First-principles data

According to PBE, orthorhombic ordered Zr0.2Ti0.8N(001) in Immm, no. 71 (t_film = 15.3 Å) has an electron work function of 3.01 eV.

At the r2SCAN level, trigonal ordered Cd0.25Hg0.25Zn0.5S(11-20) in P3m1, no. 156 (t_film = 5.9 Å) shows a CBM depth below vacuum of 3.81 eV.

According to PET-OMat-S (machine-learned potential), scheelite-type O4PbW has a V/N of 15.8 Å3/atom. In the lab, it shows a volume of 14.91 Å³/atom (1 K, diffraction).

At the MACE-MPA-0 (machine-learned potential) level, monoclinic HfInO6TlZr in Cm, no. 8 shows an E_form of -2.45 eV atom⁻¹.

According to PBE, trigonal CoMnS2 in P-3m1, no. 164 (remark: doubtful: it includes the strain energy of another functional's geometry) has an E_form of -0.44 eV atom⁻¹.

According to PBE+D3(BJ), BiSbSeTe2 in C2/m has a V/N of 30.8 Å3/atom.

According to PW91, monoclinic F2HNa3(100) in C2/m, no. 12 (t_film = 10.0 Å) has a calculated lowest direct bandgap of 3.612 eV.

According to LDA, a free-standing 2D crystal of hexagonal TaTe2 in P63mc, no. 186 (4 layers thick) has an average DOS within approximately ±0.2 eV of the Fermi level of 0.849 states/eV per atom.

At the PBEsol level, a Mn atom occupying a Fe lattice site in full-Heusler AlCo2Fe (1-in-8 replacement) shows an average DOS within approximately ±0.4 eV of the Fermi level of 0.443 states/eV per atom, a net μ_spin per cell of 38.79 μ_B and a largest on-site spin moment of 2.861 μ_B.

At the SCAN level, tetragonal AsBeLi(100) in P4/nmm, no. 129 (t_film = 7.5 Å) shows an IP of 4.26 eV.

At the rev-vdW-DF2 level, a free-standing 2D crystal of trigonal C3Pb3Si2 in P3m1, no. 156 (1-layer slab) shows an average DOS within approximately ±0.2 eV of the Fermi level of 0.208 states/eV per atom.

At the PET-OMat-S (machine-learned potential) level, orthorhombic ordered Sc0.6Al0.4N in Immm, no. 71 shows a V/N of 10.4 Å3/atom.

According to PBEsol0, cubic Li3Bi in Fm-3m has a calculated widest DOS gap near the Fermi level E_F of 1.460 eV and a calculated gap between the highest occupied and lowest unoccupied levels of 1.460 eV. In experiments on Li3Bi (Fm-3m), the band gap is 0.7 eV (thermal gap).

According to PBEsol, trigonal ordered Ga0.5Al0.5As0.5Sb0.5(11-20) in P3m1, no. 156 (t_film = 6.3 Å) has a mean nearest-neighbour (NN) spacing of 2.501 Å, a film thickness t from the outermost nuclear positions of 4.869 Å and a shortest interatomic distance of 2.429 Å.

At the PBEsol level, a La atom occupying an Y lattice site in cubic AuGaScY in P-43m, no. 215 (1-in-8 replacement) shows a substitution energy of 0.47 eV.

According to PBEsol, tetragonal ordered Zr0.5Ti0.5S(110) in P4mm, no. 99 (t_film = 4.9 Å) has a surface formation energy of 0.58 J/m^2.

At the LDA level, chalcopyrite AgGaSe2 in I-42d shows a V/N of 23.8 Å3/atom. As measured, it has a volume of 24.26 Å³/atom (diffraction).

At the PW91 level, a slab cut parallel to the (100) plane of ordered Zr0.5Ti0.5O2 (approx. thickness 10 Å, Se instead of the outermost O) shows an IP of 6.93 eV.

At the LDA level, the (010) surface of Ge2STe in Cm (6.0 Å film) shows a CBM depth below vacuum of 4.36 eV.

According to LDA, monoclinic ordered Ga0.5Al0.5As(100) in C2, no. 5 (t_film = 20.3 Å) (remark: doubtful: it includes the strain energy of another functional's geometry) has a surface formation energy of 0.86 J/m^2.

At the MACE-MPA-0+D3(BJ) (machine-learned potential) level, LiNbO3-type LiO3Ta shows a V/N of 10.6 Å3/atom. Measurements on it find a volume of 10.57 Å³/atom (293 K, diffraction).

At the r2SCAN level, a Sb atom occupying a Bi lattice site in hexagonal BiPd in P63/mmc, no. 194 (dopant: Sb, 12.5%) shows an average DOS within approximately ±0.4 eV of the Fermi level of 0.456 states/eV per atom.

At the PBE level, MgNiO2 in R-3m (remark: doubtful) shows a calculated bandgap energy of 1.19 eV.

At the LDA level, a P atom occupying a Se lattice site in hexagonal MoSeTe in P-6m2, no. 187 (1-in-8 replacement) (remark: doubtful: it includes the strain energy of another functional's geometry) shows a substitution energy of 0.97 eV.